First-principles data

## Na2SeS (P63mc), +0.8% biaxial strain in the (10-10) plane
DSH results
calculated lowest direct band-gap energy E_dir: 2.510 eV

## TiPtTe4 (P2/m), at 1.5 GPa
rev-vdW-DF2 results
density of states within about 0.2 eV of the Fermi energy: 0.641 states/eV per atom

## tetragonal Zr2Pd2Sn (No. 127)
HSE results
remark: doubtful: it includes the strain energy of another functional's geometry
formation energy from the elements: -0.84 eV per atom

## tetragonal ordered In0.4Ga0.2Al0.4P (No. 119)
HSE results
remark: doubtful
electron effective mass m*: 0.34 mₑ

## tetragonal La2Ga2In2O (No. 139)
r²SCAN results
formation energy from the elements: -0.92 eV per atom

## rhombohedral TiSiC2 (No. 160), R3m order with 38% unlike pairs
GGA-PBEsol results
formation energy from the elements: -0.11 eV per atom

## MgInSnPb (P4mm)
WC results
remark: doubtful
Fermi velocity averaged over the Fermi surface: 10.32 10⁵ m/s

## orthorhombic RhSn2 (No. 70)
PET-MAD-S 1.6 (machine-learned potential) results
formation energy from the elements: -0.32 eV per atom

## CsGeO6I (P312)
AM05 results
G_Hill: 24.96 GPa
modulus of elasticity (Hill average): 64.75 GPa
C11: 145.6 GPa
C12: 65.60 GPa
C13: 16.89 GPa

## rhombohedral ordered Cd0.375Hg0.625Te (No. 160)
PET-MAD-S 1.6 (machine-learned potential) results
atomic volume: 35.4 Å³/atom

## tetragonal ordered Tl2Cd0.5Hg0.5SiSe4 (No. 111)
vdW-DF-cx results
calculated lowest direct band-gap energy E_dir: 0.916 eV

## orthorhombic Al2InAs3 (No. 36)
GGA-PBEsol results
calculated Eg: 1.14 eV

## Cd2SSe (R-3m), +1.5% shear strain between [1-100] and [11-20]
rev-vdW-DF2 results
E_strained − E_unstrained: 0.418 meV atom⁻¹
shear stress σs: 0.428 GPa

## rhombohedral PSb2Te4 (No. 166)
HSE results
remark: doubtful: it includes the strain energy of another functional's geometry
formation energy from the elements: 0.13 eV per atom

## trigonal ZrPt2S3Se3 (No. 156)
HSE06+D3 results
calculated Eg: 0.91 eV

## monoclinic LuCuSSe (No. 12), on the lattice of ScCuSSe
r²SCAN results
calculated lowest direct band-gap energy E_dir: 1.421 eV

## trigonal BaIrGeO6 (No. 149), -1% biaxial strain in the (0001) plane
HSE results
net spin moment: 0.33 μB/atom

## RaCaScPO6 (F-43m), on the lattice of RaCaScSbO6
r²SCAN results
calculated Eg: 3.24 eV

## tetragonal Co2WSi3 (No. 115), +1.6% biaxial strain in the (001) plane
PET-OMat-S (machine-learned potential) results
E_strained − E_unstrained: 6.369 meV atom⁻¹
mean in-plane stress (negative in compression): 4.668 GPa

## Nb15In (Pm-3m), +4.5% shear strain between [001] and [110]
r²SCAN results
average nearest-neighbor distance: 2.786 angstrom
distance from indium to the closest atom in its first coordination shell: 2.916 angstrom
distance from In to its farthest first-shell neighbor: 3.315 angstrom

## VCoSb (F-43m), spins parallel
LDA results
largest on-site spin moment: 0.878 μB

## tetragonal LaPtIn4Ga2 (No. 123), +1.5% biaxial strain in the (001) plane
r²SCAN results
lattice parameter along the a axis: 4.661 angstrom
c: 8.559 angstrom
density: 8.330 g/cm^3
average nearest-neighbor distance: 2.774 angstrom
distance from gallium to the closest atom in its first coordination shell: 2.392 angstrom
distance from Ga to its farthest first-shell neighbor: 2.392 angstrom

## monoclinic WV2O6 (No. 5)
r²SCAN results
remark: not the ground state
density of states within about 0.2 eV of the Fermi energy: 0.167 states/eV per atom
spin polarisation near the Fermi level: 93.29 %
largest on-site spin moment: 1.630 μB
experimental value: WV2O6 (P42/mnm): ordered moment = 0.9 μB (for V, neutron powder diffraction)

## ZrMnGaC (P-6m2)
r²SCAN results
density of states within about 0.2 eV of the Fermi energy: 0.503 states/eV per atom
spin polarisation near the Fermi level: 29.14 %
largest on-site spin moment: 2.862 μB

## tetragonal CrTeO6 (No. 123)
CHGNet 0.3.0 (machine-learned potential) results
G_Hill: 81.54 GPa
modulus of elasticity (Hill average): 203.4 GPa
C11: 401.5 GPa
C12: 8.78 GPa
C13: -14.94 GPa
C33: 447.3 GPa

## tetragonal Fe4IrPdGe2 (No. 115)
HSE03 results
remark: doubtful: it relaxed to a cell whose proportions differ from the given one's by over 8%
net spin moment: 1.49 μB/atom

## GaAlPAs (P3m1), -1.5% biaxial strain in the (0001) plane
GW (G0W0 from PBE) results
calculated lowest direct band-gap energy E_dir: 1.916 eV

## orthorhombic Na2Ge4O9 (No. 29)
TASK results
calculated Eg: 4.51 eV

## AuCl3 (P21/c), +1% biaxial strain in the (001) plane
mTASK results
calculated Eg: 2.12 eV

## orthorhombic ordered Cd0.2Hg0.2Zn0.6Se (No. 44), +3% biaxial strain in the (001) plane, other dimensions held
mBJ results
calculated Eg: 1.61 eV

## monoclinic Sc2YAlN4 (No. 8), on the lattice of Sc2InAlN4
LDA results
remark: doubtful: the gap is so narrow that the bands may be crossed or inverted
calculated Eg: 0.10 eV

## cubic Pb2ScNbO6
GGA-PBEsol results
formation energy from the elements: -2.38 eV per atom